First-principles data

At the DFT-PBEsol level, a nanosheet of ordered HfSe<sub>0.75</sub>S<sub>1.25</sub> shows an IP of 5.8 eV.
Experimentally, WS2 (R3m) has an ionisation energy of 5.74 eV (film, 1 layer). According to LAK, a nanosheet of 2H-WS<sub>2</sub> (thickness 1 layer) has an IP of 5.9 eV.
Experiment gives GaSb (F-43m) an ionisation energy of 4.76 eV. At the PBEsol+D3(BJ) level, a wurtzite GaSb(10-10) slab (7.5 Å slab) shows an IP of 4.5 eV.
At the DFT-PBEsol level, a Cd<sub>2</sub>HgSSe<sub>2</sub>(100) slab (space group Imm2, No. 44) (8.5 Å slab) shows an IP of 5.7 eV.